[rMS-RPBEl] PdPt5Ag2 (No. 71), uniaxial [001] strain of -1.6%: theoretical band gap = 0.00 eV
[rVV10] SnWMoTe6 (No. 8): theoretical band gap = 0.00 eV
[DD-RSH-CAM+SOC] bismuth metasilicate (Bi2SiO5) (No. 36), +1.2% shear, axes [001] and [010]: theoretical band gap = 4.67 eV
[HSE06 hybrid DFT] KMgAgTe2 (No. 119): theoretical band gap = 2.21 eV
[SCAN+rVV10] Li4SrSb2 (No. 166): theoretical band gap = 0.96 eV
[HSE06 hybrid DFT] Cs2KCuF6 double perovskite: theoretical band gap = 4.19 eV
[DFT (PBEsol)] strontium zirconate (SrZrO3) (No. 74): theoretical band gap = 3.59 eV
[HSE06+D3(BJ)] At2I (No. 5): theoretical band gap = 1.43 eV
[HSE06 hybrid DFT] Mg2Zn3S5 (No. 160), +1.12% shear, axes [1-100] and [11-20]: theoretical band gap = 3.48 eV
[DFT-LDA] indium monosulfide (InS) (No. 58): theoretical band gap = 1.26 eV [expt.: band gap = 1.9 eV (single crystal, 300 K, optical measurements)]
[DFT (PBEsol)] Cu2GeS2Te (No. 8) (remark: doubtful: the gap is so narrow that the bands may be crossed or inverted): theoretical band gap = 0.08 eV
[r²SCAN+D3(BJ)] Ga2SeS (No. 160), under biaxial strain of -1% in the (0001) plane: theoretical band gap = 1.73 eV
[SOGGA] CoAuSn4 (No. 123): theoretical band gap = 0.00 eV
[HSE06 hybrid DFT] Ta4N3 (No. 139), uniaxial [001] strain of +0.8%: theoretical band gap = 0.00 eV
[HSE06 hybrid DFT] HgZn5Se6 (No. 156), constrained to the HgZn5S6 lattice: theoretical band gap = 1.72 eV
[WC] Zr2VAuN (No. 123): theoretical band gap = 0.00 eV
[DFT-LDA] Ti6Ga2P (No. 189): theoretical band gap = 0.00 eV
[r²SCAN50] BSi2P (No. 122): theoretical band gap = 2.95 eV
[GW (G₀W₀@PBE)] KNaZrCl6 (No. 82): theoretical band gap = 6.25 eV
[r2SCAN meta-GGA] zirconium monophosphide (ZrP) (No. 160): theoretical band gap = 0.00 eV
[GW (G₀W₀@PBEsol)] rubidium germanide (RbGe) (No. 189): theoretical band gap = 2.23 eV
[PBEsol0] NH4At (No. 44), under biaxial strain of +1% in the (001) plane: theoretical band gap = 4.42 eV
[SG4] Na2Li2ZrO4 (No. 12): theoretical band gap = 3.56 eV
[HSE06 hybrid DFT] Ga3AlAs2Sb2 (No. 156): theoretical band gap = 0.25 eV